First-principles data

Task: estimate the r²SCAN+rVV10 result for an O atom occupying a N lattice site (4-fold site) in monoclinic LiCaMgSiN3 (space group C2/m) (on 1 of 12 sublattice sites).
Answer: calculated max. energy gap near EF 2.181 eV and calculated occupied-unoccupied gap 0.777 eV
In experiments on LiCaMgSiN3 (C2/m), the band gap is 4.6 eV (powder, doped, UV/vis reflectance edge).